{"formula": "FeOsTe4", "sg": "P2/m", "case": "189Os Mössbauer resonance", "xc": "DFT-r2SCAN", "nuclear quadrupole coupling constant of osmium [mm/s]": -8.26, "electric field gradient Vzz at Os [×10²¹ V/m²]": -11.6, "asymmetry parameter of the electric field gradient at Os": 0.39}
{"formula": "kieserite-type MnSeO4·H2O", "case": "at 300 K", "xc": "r2SCAN+U", "wavenumber below which vibrational modes carry 90% of the heat current [1/cm]": 173}
{"formula": "K2Ce(PO4)2", "sg": "I4_1/amd", "case": "on the r2SCAN structure", "experiment": "K2Ce(PO4)2 (P21/c): band gap 2.46 eV (optical absorption)", "xc": "G0W0@HSE06", "calculated E_gap [eV]": 4.43}
{"formula": "Co3Cr3Te2O16", "sg": "Cm", "xc": "r2SCAN+U shifted to the HSE06 gap", "refractive index along the b axis at 589 nm": 1.28, "n (E ∥ c, λ = 589 nm)": 2.23, "na(589 nm)": 3.18}
{"formula": "GaS2", "sg": "P-1", "xc": "r2SCAN+rVV10", "F_vib including zero-point energy at 298 K [meV atom⁻¹]": -3}
{"formula": "Rb5HfS4", "sg": "Pmmn", "xc": "r2SCAN+rVV10", "net spin moment [μ_B/atom]": 0.00}
{"formula": "Cs2O(0001) (R-3m)/BiF3(101) (Pnma) heterojunction", "xc": "r2SCAN+rVV10 with HSE06 band edges", "remark": "this method missed its lab check", "conduction band discontinuity ΔEc (positive if higher in Cs2O) [eV]": 2.24}
{"formula": "4H-SiC", "sg": "P6_3mc", "case": "Cu_i", "xc": "r2SCAN with HSE06 band edges", "transition level ε(+/0) measured from the VBM [eV]": 3.09}
{"formula": "Bi2Cu2O2TeS", "sg": "P4mm", "case": "mobile holes (h⁺)", "xc": "r2SCAN + SOC", "remark": "The undoped crystal's own electrons and holes change the coefficient by 10 μV/K or more up to 10²⁰ per cm³ at 300 K, up to 10²⁰ at 600 K and up to 10²¹ at 900 K, and the second set's often at heavier doping and lower temperature too. Those values hang on the gap, and on giving electrons and holes the same relaxation time. r2SCAN usually makes a gap too narrow. HSE06 gives these bands a gap of 0.27 eV", "S at carrier concentration 1e+18 cm⁻³ and T = 900 K [μV/K]": 6}
{"formula": "Ba3RuO7 (101)", "sg": "P4/mbm", "case": "outermost layer O, subsurface BaO", "xc": "DFT-r2SCAN", "E_vac − EF [eV]": 4.45}
{"formula": "Ti2AuZn", "sg": "P4/mmm", "xc": "DFT-r2SCAN", "size of the Au NMR quadrupolar coupling CQ [MHz]": 330, "highest NQR transition frequency for Au [MHz]": 165}
{"formula": "CaPtGe2", "sg": "Immm", "case": "mobile holes (h⁺)", "xc": "r2SCAN + SOC", "remark": "The undoped crystal's own electrons and holes change the coefficient by 10 μV/K or more up to 10²¹ per cm³ at 300 K, up to 10²¹ at 600 K and up to 10²¹ at 900 K, and the second set's often at heavier doping and lower temperature too. Those values, of which some even have their sign reversed, hang on the overlap, and on giving electrons and holes the same relaxation time. HSE06 gives these bands no gap", "S at carrier concentration 1e+20 cm⁻³ and T = 300 K [μV/K]": -8}
{"formula": "BaCa2Ag", "sg": "Cmcm", "xc": "DFT-r2SCAN", "size of the Ca NMR quadrupolar coupling CQ [MHz]": 1.11, "highest NQR transition frequency for Ca [MHz]": 0.234, "electric field gradient Vzz at Ag [×10²¹ V/m²]": -4.91, "asymmetry parameter of the electric field gradient at Ag": 0.24}
{"formula": "monolayer BiOCl on Al(111)", "xc": "r2SCAN+rVV10 with HSE06 band edges", "remark": "this method failed a lab check: a barrier's change between two contacts, against spectra", "Ec − EF at the interface [eV]": -0.372, "EF − Ev at the interface [eV]": 3.793}
{"formula": "poitevinite (CuSO4·H2O)", "case": "at 300 K", "xc": "DFT-r2SCAN", "single-grain lattice thermal conductivity κl (a axis, 100 nm grain) [W/m-K]": 3.2}
{"formula": "Ca3AuSn3Ge2", "sg": "P-62m", "xc": "DFT-r2SCAN", "electric field gradient Vzz at Au [×10²¹ V/m²]": -6.02, "asymmetry parameter of the electric field gradient at Au": 0.00}